Calculated properties

1. InGaAlSb3 (space group P3m1, No. 156): PBE lattice constant a 4.499 Å, lattice constant c 11.03 Å, density 4.953 g/cm³, mean distance to the nearest neighbour 2.722 Å
2. sulphotsumoite (Bi3Te2S), -2.4% biaxial strain in the (0001) plane: PBE+D3(BJ) lattice constant a 4.217 Å, lattice constant c 23.86 Å, density 8.262 g/cm³, mean distance to the nearest neighbour 2.973 Å, shortest distance from Bi to its first shell of neighbours 2.758 Å, longest distance from Bi to its first shell of neighbours 3.201 Å; vs experiment: unstrained Bi3Te2S (sulphotsumoite, P-3m1): a = 4.316, c = 23.43 Å, density 8.13 g/cm³ (calculated from cell, X-ray)
3. TiWCN (space group R3m, No. 160): PBE lattice constant a 3.055 Å, lattice constant c 15.11 Å, density 10.51 g/cm³, mean distance to the nearest neighbour 2.136 Å
4. α-cristobalite silicon dioxide: PBEsol lattice constant a 5.046 Å, lattice constant c 7.036 Å, density 2.228 g/cm³, mean distance to the nearest neighbour 1.620 Å; vs experiment: a = 4.978, c = 6.948 Å (single crystal, single-crystal X-ray diffraction), density 2.26 g/cm³ (cristobalite, X-ray density, phase in fly ash sintered at 1200 C, X-ray diffraction)
5. TaW2Mo2 (space group C2/m, No. 12), +0.8% biaxial strain in the (001) plane: r2SCAN lattice constant a 13.26 Å, lattice constant b 4.529 Å, lattice constant c 2.750 Å, density 15.05 g/cm³, mean distance to the nearest neighbour 2.745 Å, shortest distance from Mo to its first shell of neighbours 2.744 Å
6. ZrNbRu2Si2 (space group Pm), +2% biaxial strain in the (010) plane: r2SCAN lattice constant a 6.680 Å, lattice constant b 3.659 Å, lattice constant c 11.40 Å, density 7.907 g/cm³, mean distance to the nearest neighbour 2.546 Å, shortest distance from Si to its first shell of neighbours 2.393 Å
7. scandium aluminate (ScAlO3) (space group R32, No. 155), -2.4% uniaxial strain along [0001]: PBE lattice constant a 5.138 Å, lattice constant c 13.39 Å, density 3.903 g/cm³, mean distance to the nearest neighbour 1.968 Å, shortest distance from Sc to its first shell of neighbours 2.023 Å, longest distance from Sc to its first shell of neighbours 2.212 Å; vs experiment: unstrained ScAlO3 (perovskite, Pnma): density 4.28 g/cm³
8. Cs2LiVO4 (space group Cmc21): PBEsol lattice constant a 5.999 Å, lattice constant b 12.12 Å, lattice constant c 8.135 Å, density 4.353 g/cm³, mean distance to the nearest neighbour 2.073 Å, shortest distance from Li to its first shell of neighbours 1.904 Å; vs experiment: a = 6.105, b = 12.226, c = 8.155 Å (on the paper's own axes)
9. Ag2NiSn (space group Pmmn, No. 59): PBEsol lattice constant a 4.545 Å, lattice constant b 5.504 Å, lattice constant c 5.161 Å, density 10.11 g/cm³, mean distance to the nearest neighbour 2.716 Å, shortest distance from Ni to its first shell of neighbours 2.686 Å
10. MgZnO2 (space group P3m1, No. 156): PBE lattice constant a 3.298 Å, lattice constant c 10.44 Å, density 4.112 g/cm³, mean distance to the nearest neighbour 1.996 Å, shortest distance from Zn to its first shell of neighbours 2.002 Å, longest distance from Zn to its first shell of neighbours 2.020 Å
11. Zn2SeTe (space group P3m1, No. 156): PBEsol lattice constant a 4.126 Å, lattice constant c 6.784 Å, density 5.599 g/cm³, mean distance to the nearest neighbour 2.487 Å, shortest distance from Te to its first shell of neighbours 2.576 Å, longest distance from Te to its first shell of neighbours 2.624 Å
12. Ta3Ir2Co6Al (space group Cm, No. 8), at 12 GPa: PBEsol lattice constant a 8.040 Å, lattice constant b 4.887 Å, lattice constant c 8.091 Å, density 14.56 g/cm³, mean distance to the nearest neighbour 2.374 Å, shortest distance from Ta to its first shell of neighbours 2.453 Å